First-principles data

We ran MACE-MPA-0 (machine-learned potential) on BaSi4O9 in C2 and found that its energy of formation is -2.95 eV/atom.
When Ta3Ru2CN4 in P3m1 is calculated with DFT-HSE06, the energy of formation is -0.28 eV/atom.
We ran r2SCAN+D3(BJ) on C24F16N2 in P21/c and found that its energy of formation is -0.71 eV/atom.
When SbGaSe2Te in Cm is calculated with r2SCAN+D3(BJ), the energy of formation is -0.30 eV/atom.
We ran r2SCAN-L on Ir3NiSi2 in I-42d (remark: doubtful: it includes the strain energy of another functional's geometry) and found that its energy of formation is -0.47 eV/atom.
We ran DFT (LDA) on CrAg5 in C2/m (remark: doubtful: it includes the strain energy of another functional's geometry) and found that its energy of formation is 0.32 eV/atom.
We ran DFT-PBEsol on M'-lutetium tantalate and found that its energy of formation is -3.32 eV/atom.
When LiSb3O8 in P21/c is calculated with DFT-r2SCAN, the energy of formation is -1.63 eV/atom.
When C6H6INO in P21 is calculated with DFT (LDA) (remark: doubtful: it includes the strain energy of another functional's geometry), the energy of formation is -0.21 eV/atom.
We ran WC on Y3Fe2Co6Ni in R-3m (remark: doubtful: it includes the strain energy of another functional's geometry) and found that its energy of formation is -0.17 eV/atom.
When Ta4W in I4/m is calculated with PET-OMat-S (machine-learned potential), the energy of formation is -0.05 eV/atom.
We ran DFT-HSE06 on In3GaGe4O14 in R-3m and found that its energy of formation is -1.70 eV/atom.
When Sc2In3Ga2N7 in I4mm is calculated with DFT (LDA) (remark: doubtful: it includes the strain energy of another functional's geometry), the energy of formation is -0.92 eV/atom.
We ran BEEF-vdW on Cs2PtCl4IBr in I4mm (remark: doubtful: it includes the strain energy of another functional's geometry) and found that its energy of formation is -1.31 eV/atom.
When C3H9Br2ISe in C2/c is calculated with BEEF-vdW (remark: doubtful: it includes the strain energy of another functional's geometry), the energy of formation is -0.22 eV/atom.
We ran RPA@r2SCAN on LiScSe2 in P3m1 (remark: doubtful: it includes the strain energy of another functional's geometry) and found that its energy of formation is -1.78 eV/atom.
When Al2B6N5P3 in P3m1 is calculated with LAK (remark: doubtful: it includes the strain energy of another functional's geometry), the energy of formation is -0.56 eV/atom.
When ordered In2P0.5Sb0.5Bi in I-4 is calculated with DFT-r2SCAN, the energy of formation is -0.17 eV/atom.
When V4CrMn in P4/mmm is calculated with DFT-r2SCAN, the energy of formation is -0.06 eV/atom.
When ordered Mg1.5Zn0.5TiSiO6 in P1 is calculated with DFT-r2SCAN, the energy of formation is -2.98 eV/atom.
When HfCo2P2 in I4/mmm is calculated with DFT-PBEsol, the energy of formation is -0.98 eV/atom.
When NbIrGe in P-42m is calculated with GAM, the energy of formation is 0.01 eV/atom.
When Ba4SnF10 in I4/m is calculated with PET-MAD-S 1.6 (machine-learned potential), the energy of formation is -3.84 eV/atom.
When Mo3Ru4Zn in R-3m is calculated with N12, the energy of formation is 0.11 eV/atom.
When ordered Mg0.5Cd0.5Zn2Rh4Ge in I4/mmm is calculated with r2SCAN+D3(BJ)-ATM+SOC, the energy of formation is -0.51 eV/atom.
We ran DFT-HSE06 on NbAl3 (niobium trialuminide) in Pm-3m (remark: doubtful: it includes the strain energy of another functional's geometry) and found that its energy of formation is -0.32 eV/atom. In the lab, NbAl3 (I4/mmm) shows a formation enthalpy of -28.4 kcal/mol (298 K).
When ScMnSi in Pnma is calculated with PET-OMat-S (machine-learned potential), the energy of formation is -0.63 eV/atom.
When Ge2Bi2Te5 in P1 (P1 configuration, 56% heteroatomic pairs) is calculated with LAK (remark: doubtful: it includes the strain energy of another functional's geometry), the energy of formation is -0.01 eV/atom. When Ge2Bi2Te5 (P-3m1) is measured, the formation enthalpy is -210 kJ/mol, or -0.2418 eV/atom (powder, 298 K, EMF of concentration cells).
We ran AM05 on UBi2 (uranium dibismuthide) in Pnma (remark: doubtful: it includes the strain energy of another functional's geometry) and found that its energy of formation is 0.17 eV/atom. As measured, UBi2 (P4/nmm) has a formation enthalpy of -102.5 kJ/mol (298 K).
When Y3Cd4Al2 in C2/m is calculated with MS0 (remark: doubtful: it includes the strain energy of another functional's geometry), the energy of formation is -0.47 eV/atom.
We ran r2SCAN+rVV10 on BaIn2 in Imma and found that its energy of formation is -0.67 eV/atom.
When ordered Mg0.25Cd0.25Zn0.5Te in I-4m2 is calculated with DFT-PBEsol, the energy of formation is -0.32 eV/atom.